La4Sn2O (space group I4/mmm), (100) surface, 9.6 Å film | PBEsol | calculated bandgap energy: 0.00 eV
monoclinic Hf$_{2}$Se$_{2}$Te$_{4}$Ti (space group C2/m, #12), 2D form, 2 monolayers | r2SCAN+D3(BJ) | calculated bandgap energy: 0.00 eV
alpha-O$_{4}$Sr$_{2}$V (1 0 0) surface, film thickness 7.6 Å | HSE12s (remark: doubtful) | calculated bandgap energy: 1.13 eV; vs experiment: O4Sr2V (I4/mmm): band gap = 0.2 eV (film, optical conductivity)
tetragonal Ge$_{2}$NiPd$_{2}$Ru (1 0 0) surface (space group P4$_{2}$/nmc, #137), film thickness 5.5 Å | HSE06 | calculated bandgap energy: 0.00 eV